Computed values

With DFT (PBE), we obtain for Mn2Rh2SbBi3 [Pm] a mean atomic volume of 22.2 Å³ per atom.
With DFT (PBEsol), we obtain for B27 iron monoboride (-0.8% biaxial strain in the (001) plane) a maximum first-shell B–neighbour separation r_max of 1.784 Å and a (001) out-of-plane strain of 0.659 %.
Calculations on trigonal C₄GeSi₃ [P3m1, trigonal] (+0.75% biaxial strain in the (0001) plane) with GFN1-xTB (tight binding) yield a mean atomic volume of 11.7 Å³ per atom.
Calculations on monoclinic Ge₃Ni₄Si [Pm, monoclinic] with DFT (PBE) yield a minimum first-shell distance around Ge of 2.348 Å and a maximum first-shell Ge–neighbour separation r_max of 2.840 Å.
Calculations on orthorhombic CuInSSe [I2₁2₁2₁, orthorhombic] with DFT-LDA yield an a-axis length of 5.559 Å, a b-axis length of 5.575 Å, a lattice constant c of 11.23 Å, a mass per unit volume of 5.522 g/cc, a mean nearest-neighbor separation of 2.342 Å and a minimum first-shell distance around Se of 2.391 Å.
With MACE-MPA-0+D3(BJ) (machine-learned potential), we obtain for cubic Ag2O [Pn-3m] (+0.8% biaxial strain in the (110) plane) (remark: without LO-TO splitting) a highest phonon wavenumber at q = 0 (without LO–TO splitting) of 522 1/cm. Experiment gives unstrained Ag2O (Pn-3m) a highest zone-centre phonon of 540 cm⁻¹ (powder, 300 K, far-infrared absorption).
Calculations on rhombohedral CuNi₃ [R3̄m, rhombohedral] with DFT (PBE) yield a magnetic moment of 0.41 μ_B/atom.
Calculations on cubic potassium hexabromoselenate(IV) (K₂SeBr₆) [Fm3̄m, cubic] (-1% biaxial strain in the (001) plane) with DFT (PBEsol) yield a mass per unit volume of 3.851 g/cc, a mean nearest-neighbor separation of 2.798 Å, a minimum first-shell distance around Se of 2.561 Å, a maximum first-shell Se–neighbour separation r_max of 2.567 Å and a (001) out-of-plane strain of 1.039 %.
Calculations on HfMnW [Imma] with SevenNet-0 (machine-learned potential) yield a B0 of 164 GPa.
With DFT (PBEsol), we obtain for orthorhombic CoO₄V [Cmmm, orthorhombic] a ΔEf of -1.85 eV per atom.
Calculations on tetragonal AgIO₄ [I4̄2m, tetragonal] with PBE+D3(BJ) (remark: doubtful: the gap is so narrow that the bands may be crossed or inverted) yield a theoretical band-gap energy of 0.14 eV. Measurements on AgIO4 (I41/a) find a band gap of 1.69 eV (direct).
With SCAN, we obtain for tetragonal indium(III) phosphide (InP) [P4/mmm, tetragonal] a mean atomic volume of 21.5 Å³ per atom. Experimentally, InP (F-43m) has a volume of 25.27 Å³/atom (diffraction).
Calculations on tetragonal titanium monoaluminide (TiAl) [P4/nmm, tetragonal] (-1% uniaxial strain along [100]) with vdW-DF-cx yield a D(E) averaged from about 0.2 eV below to about 0.2 eV above EF of 0.919 states/eV per atom, an average electron speed at the Fermi level of 2.705 10⁵ m/s, an energy difference ΔE with respect to the unstrained lattice of 0.750 meV/atom and a stress along the uniaxial loading direction (positive for tension) of -1.581 GPa.
With DFT (PBEsol), we obtain for an atomically thin sheet of FeMnO₆P₂ a work function of 5.96 eV.
With PET-MAD-S 1.6 (machine-learned potential), we obtain for hexagonal GeSn [P6₃/mmc, hexagonal] a mean atomic volume of 24.5 Å³ per atom.
Calculations on CuAu-ordered AsGa₂P (on the lattice of Al2PAs) with HSE06 hybrid DFT yield a theoretical direct gap Eg,dir of 1.530 eV. When GaP0.5As0.5 (alloy, F-43m) is measured, the smallest direct gap is 2.04 eV (polycrystal, 1e+17 carriers per cm³, 300 K, electroreflectance).